Computed values

Within DFT (PBE), α-GaAsO4 (P3121) is found to have a lattice constant a of 5.101 Å, a lattice constant c of 11.66 Å, a density of 3.955 g/cm³ and a mean distance to the nearest neighbour of 1.748 Å. Experimentally, it has a = 5 Å (low quartz type) and a density of 4.2 g/cm³ (hexagonal, calculated from X-ray cell).
LaLiO₄V (P4/nmm) was studied in PBE+U, where its lattice constant a equals 3.826 Å and its lattice constant c equals 12.05 Å.
C₅Hf₂Mo₂W (R-3m) was studied in DFT (PBEsol), where its lattice constant a equals 3.152 Å, its lattice constant c equals 38.13 Å, its density equals 12.04 g/cm³, its mean distance to the nearest neighbour equals 2.204 Å, its shortest distance from C to its first shell of neighbours equals 2.169 Å and its longest distance from C to its first shell of neighbours equals 2.276 Å.
Within DFT (r2SCAN), CGeTi₂ MAX phase (+2% axial strain in the [0001] direction) is found to have a lattice constant a of 3.072 Å, a lattice constant c of 13.17 Å, a density of 5.566 g/cm³, a mean distance to the nearest neighbour of 2.285 Å, a shortest distance from C to its first shell of neighbours of 2.125 Å and a longest distance from C to its first shell of neighbours of 2.125 Å. In experiments on unstrained CGeTi2 (MAX phase, P63/mmc), a = 3.07, c = 12.93 Å. In experiments on unstrained CGeTi2 (P63/mmc), the density is 5.68 g/cm³ (theoretical density from lattice parameters).
Within DFT (PBE), CrErPb (P-62m) is found to have a lattice constant a of 8.024 Å and a lattice constant c of 3.755 Å.
InAlPAs (R3m) (+1% biaxial strain in the (0001) plane) was studied in DFT (PBEsol), where its lattice constant a equals 4.113 Å, its lattice constant c equals 19.97 Å, its density equals 4.217 g/cm³, its mean distance to the nearest neighbour equals 2.476 Å, its shortest distance from Al to its first shell of neighbours equals 2.444 Å and its longest distance from Al to its first shell of neighbours equals 2.465 Å.
GePbSiSn (Pmm2) (biaxially strained by +1.5% in the (001) plane) was studied in DFT (PBEsol), where its lattice constant a equals 4.408 Å, its lattice constant b equals 4.414 Å, its lattice constant c equals 18.22 Å, its density equals 5.995 g/cm³, its mean distance to the nearest neighbour equals 2.665 Å and its shortest distance from Pb to its first shell of neighbours equals 2.684 Å.
Within DFT (PBE), Ge₄Mn₄NdSm (P4/mmm) is found to have a lattice constant a of 3.995 Å and a lattice constant c of 10.96 Å.
Pb4SnSe5 (I4/mmm) was studied in DFT (PBEsol), where its lattice constant a equals 4.293 Å, its lattice constant c equals 30.36 Å, its density equals 7.968 g/cm³ and its mean distance to the nearest neighbour equals 3.015 Å.
O₈Ta₃V (P2/m) (biaxially strained by +2% in the (001) plane) was studied in DFT (PBE), where its lattice constant a equals 4.931 Å, its lattice constant b equals 3.060 Å, its lattice constant c equals 9.472 Å, its density equals 8.387 g/cm³, its mean distance to the nearest neighbour equals 1.996 Å and its shortest distance from Ta to its first shell of neighbours equals 1.907 Å.
Within DFT (PBEsol), ScVAs2 (R-3m) (-0.8% biaxial strain in the (0001) plane) is found to have a lattice constant a of 3.691 Å, a lattice constant c of 17.88 Å, a density of 5.805 g/cm³, a mean distance to the nearest neighbour of 2.565 Å, a shortest distance from V to its first shell of neighbours of 2.529 Å and a longest distance from V to its first shell of neighbours of 2.529 Å.
NaCl-type silver(I) chloride was studied in DFT (PBEsol), where its lattice constant a equals 5.444 Å, its density equals 5.899 g/cm³ and its mean distance to the nearest neighbour equals 2.722 Å. Measurements on AgCl (Fm-3m) find a = 5.549 Å (chlorargyrite) and a density of 5.589 g/cm³ (273 K).
MnO₂Zn (P3m1) (biaxially strained by +1.5% in the (0001) plane) was studied in DFT (PBEsol), where its lattice constant a equals 3.339 Å, its lattice constant c equals 5.230 Å, its density equals 5.008 g/cm³, its mean distance to the nearest neighbour equals 2.004 Å, its shortest distance from Mn to its first shell of neighbours equals 2.032 Å and its longest distance from Mn to its first shell of neighbours equals 2.036 Å.
Within DFT (PBEsol), MgO₃Zn₂ (P-3m1) (biaxially strained by +3% in the (0001) plane) is found to have a lattice constant a of 3.102 Å, a lattice constant c of 7.188 Å, a density of 5.629 g/cm³, a mean distance to the nearest neighbour of 2.148 Å, a shortest distance from Zn to its first shell of neighbours of 2.159 Å and a longest distance from Zn to its first shell of neighbours of 2.168 Å.
Within DFT (PBEsol), Cu₂NiSn (Pmmn) (biaxially strained by +4.5% in the (001) plane) is found to have a lattice constant a of 4.465 Å, a lattice constant b of 5.468 Å, a lattice constant c of 4.514 Å, a density of 9.178 g/cm³, a mean distance to the nearest neighbour of 2.588 Å and a shortest distance from Ni to its first shell of neighbours of 2.568 Å.
Within DFT (r2SCAN), alpha-titanium(II) oxide (biaxially strained by +1% in the (001) plane) is found to have a lattice constant a of 9.413 Å, a lattice constant b of 4.178 Å, a lattice constant c of 5.806 Å, a density of 4.871 g/cm³, a mean distance to the nearest neighbour of 2.052 Å and a shortest distance from O to its first shell of neighbours of 1.984 Å. As measured, TiO (C2/m) has a = 9.342 Å (polycrystal, powder XRD, on the paper's own axes). As measured, unstrained TiO (α, monoclinic, C2/m) has a density of 4.93 g/cm³ (theoretical density).